* TiTa2Mo3Os2 in P-4m2: the learned potential PET-MAD, at its own relaxed structure and not DFT's volume after relaxation with a machine-learning potential only 15.73 A^3/atom, formation energy from geometry optimization with a machine learning interatomic potential alone -0.334 eV/atom, energy above the hull after geometry optimization with a machine-learning force field alone 70 meV per atom
* Sr2Co2O5 in Ima2: r²SCAN cell volume per atom 13.0 A^3/atom; vs measured: volume = 13.36 Å³/atom (diffraction)
* La2PdO2S2 in Immm: HSE formation energy -2.48 eV/atom
* Sr2NF (strontium nitride fluoride) in No. 166: r2SCAN+rVV10 cell volume per atom 18.5 A^3/atom
* CsCuBr3 (cesium copper tribromide) in No. 221: r²SCAN cell volume per atom 28.4 A^3/atom; vs measured: CsCuBr3 (C2221): volume = 30.98 Å³/atom (diffraction)
* Eu2SiO4 in C2221: r²SCAN mass per unit volume 6.47 g/cm^3, cohesive energy (E_coh) 6.09 eV/atom; vs measured: Eu2SiO4 (monoclinic, P21/c): density = 6.67 g/cm³ (single crystal, 293 K)
* NiAs-type PtSb in P63/mmc: the RPA on formation and cohesion (on PBEsol's orbitals) ACFDT-RPA formation energy -0.41 eV/atom; vs measured: formation enthalpy = -105 kJ/mol (298.15 K, direct synthesis calorimetry)
* W2Mn3O12 in No. 147: GGA-PBE formation energy -1.77 eV/atom
* Ti3Fe3CoAl in R3m: r²SCAN cell volume per atom 12.3 A^3/atom
* CuTlCs2F6 in No. 225: HSE06+D3 cell volume per atom 18.4 A^3/atom
* V2LiF5 in No. 141: a study of an altermagnet's splitting in HSE06 (with r2SCAN+U's k-mesh correction) mean altermagnetic spin-splitting energy calculated with the HSE06 hybrid functional 0.028 eV
* Ba2Sb2Se5 in P-3m1: r2SCAN+rVV10 mass of selenium liberated in step 1 relative to initial sample mass 25.9 %
* RuTiMn2O6 in No. 146: HSE magnetic moment per atom 0.80 Bohr magnetons per atom
* SnI2 (tin diiodide) in No. 164: r2SCAN+rVV10 magnetic moment per atom 0.00 Bohr magnetons per atom
* KAsF6 in R-3: r2SCAN+rVV10 mass per unit volume 3.59 g/cm^3, E_compound − E_competing phases -254 meV per atom, cohesive energy (E_coh) 3.85 eV/atom
* La2Hf2Ta2N5 in R-3m: r²SCAN formation energy -1.30 eV/atom